Calculated properties

Compound & Symmetry & Case & Theory & Remark & Result & measured \\
\hline
stannite Cu2ZnSiTe4 & - & biaxially strained by +3% in the (110) plane & evGW0@r2SCAN & - & calculated minimum direct energy gap 0.649 eV & unstrained Cu2ZnSiTe4 (stannite, I-42m): band gap = 1.47 eV (300 K, direct) \\
SiCl4 & I-43m & - & DD-r2SCANH & - & calculated minimum direct energy gap 10.75 eV & - \\
trigonal selenium & P3121 & shear strain of +0.75% between the [0001] and [1-100] directions & DFT (LDA) & - & calculated minimum direct energy gap 1.396 eV & unstrained Se (P3221): smallest direct gap = 1.95 eV (at an unstated temperature) \\
In2Sc3Ga2N7 & I4mm & - & vdW-DF-C09 & - & calculated minimum direct energy gap 0.435 eV & - \\
C6H14N2Te10 & P-1 & -0.8% strain applied along the [100] axis & rVV10 & - & calculated minimum direct energy gap 0.884 eV & - \\
TaReTe4 & Pmmn & - & sX-LDA & - & calculated minimum direct energy gap 0.985 eV & - \\
sulfur trioxide & P-421c & pressure: 2 GPa & rev-vdW-DF2 & - & calculated minimum direct energy gap 5.183 eV & - \\
C6H5NO3 & P21/m & pressure: 4 GPa & CAM-B3LYP & - & calculated minimum direct energy gap 6.818 eV & - \\
rhombohedral Al4C3 & R-3m & +3.38% shear strain between [0001] and [11-20] & SOGGA & - & calculated minimum direct energy gap 1.787 eV & - \\
Sb2STe2 & Cm & - & PBE0@PBE & - & calculated minimum direct energy gap 1.355 eV & - \\
Rb4HfTe4 & I-42m & - & GW (G0W0 from r2SCAN) & - & calculated minimum direct energy gap 3.954 eV & - \\
Rb3AuGe4 & Pmmn & - & DFT-HSE06 & - & calculated minimum direct energy gap 1.566 eV & - \\
LaFCl2 & R3m & pressure: 2 GPa & rev-vdW-DF2 & doubtful: two programs disagree under rev-vdW-DF2 & calculated minimum direct energy gap 4.487 eV & - \\
CCl3F3Pb & C2/m & - & rVV10 & - & calculated minimum direct energy gap 1.947 eV & - \\
InAl4BP6 & Cm & - & DFT-HSE06 & - & calculated minimum direct energy gap 1.565 eV; median optical transition energy 5.648 eV & - \\
SnTeS4 & P-1 & biaxially strained by +1% in the (100) plane & HSE06+D3(BJ) & - & calculated minimum direct energy gap 1.544 eV & - \\
CsIBr6 & R-3 & - & DFT-HSE06 & - & calculated minimum direct energy gap 2.664 eV; median optical transition energy 4.368 eV & - \\
ZnVPO6 & Cm & - & r2SCAN-L & - & calculated minimum direct energy gap 2.276 eV & - \\
FeGe2 & P42/mnm & - & DFT-HSE06 & - & calculated minimum direct energy gap 1.331 eV; hole conductivity effective mass (directional harmonic mean) 0.202 m₀ & - \\
GaAl3P4 & Pmm2 & (100) biaxial strain, ε_∥ = +1.5%, ε_⊥ = 0 & DFT (LDA) & - & calculated minimum direct energy gap 1.456 eV & - \\
W2TiS5Te & Cm & biaxially strained by +1% in the (001) plane & r2SCAN+D3(BJ) & - & calculated minimum direct energy gap 0.460 eV & - \\
magnesium orthostannate & Cmc21 & - & DFT-HSE06 & - & calculated minimum direct energy gap 4.468 eV & - \\
Ba2SnWS6 & Pmn21 & - & DFT-HSE06 & - & calculated minimum direct energy gap 0.901 eV & - \\
I2Br & C2 & +0.5% strain applied along the [100] axis & GW (G0W0 from HSE06) & doubtful: the step to a band edge, which was taken from another method's bands, may not hold here & calculated minimum direct energy gap 3.194 eV & - \\
Ga2TeS & R3m & -3% strain applied along the [1-100] axis & HSE06+D3 & - & calculated minimum direct energy gap 1.238 eV; strain energy E_s 6.379 meV atom⁻¹; uniaxial stress (+ tensile, − compressive) -2.525 GPa & - \\
C15H10O2 & P-1 & pressure: 0.5 GPa & r2SCAN+D3(BJ) & - & calculated minimum direct energy gap 1.844 eV & - \\
C14N2H6SeS & P1 & pressure: 4.5 GPa & optB88-vdW & - & calculated minimum direct energy gap 1.578 eV & - \\
C8H10N2O6 & P1 & +1.2% uniaxial strain along [100] & HSE06+D3(BJ) & - & calculated minimum direct energy gap 4.541 eV & - \\
SrLaNaSTe2 & Cmcm & - & DFT-HSE06 & - & calculated minimum direct energy gap 2.234 eV & - \\
CH3F2NOS & P-1 & -1% biaxial strain in the (100) plane & HISS & - & calculated minimum direct energy gap 8.000 eV & - \\
ilmenite lithium niobate & - & - & QSGW & - & calculated minimum direct energy gap 7.003 eV & LiNbO3 (R3c): smallest direct gap = 4.3 eV (single crystal, 298 K, direct transition) \\
germanium disulfide & I-42d & biaxially strained by -1% in the (100) plane & DFT-PBEsol & - & calculated minimum direct energy gap 2.536 eV & - \\